We ran r²SCAN on cubic titanium tin tantalum oxide TiSn<sub>2</sub>TaO<sub>6</sub> (Fm-3m) and found that its reflectance (589 nm) is 12.11 %, its real refractive index (589 nm) is 2.056, its optical extinction coefficient at a wavelength of 589 nm is 0.132, its real refractive index (193 nm) is 1.825 and its optical extinction coefficient at a wavelength of 193 nm is 2.389.
We ran DD-r2SCANH on orthorhombic N (Immm) (external pressure of 6 GPa) and found that its calculated direct gap E<sub>g</sub>,dir is 12.61 eV. In the lab, N2 (Pa-3) shows an optical gap of 8.5 eV (film, 6 K, VUV absorption).
We ran r²SCAN on rhombohedral CdSnSTe (R3m) and found that its calculated energy band gap is 0.00 eV.
When rhombohedral strontium bismuth hafnium oxide SrBi<sub>2</sub>HfO<sub>6</sub> (R3) is calculated with MACE-MPA-0+D3(BJ) (machine-learned potential), the formation energy per atom is -2.47 eV per atom.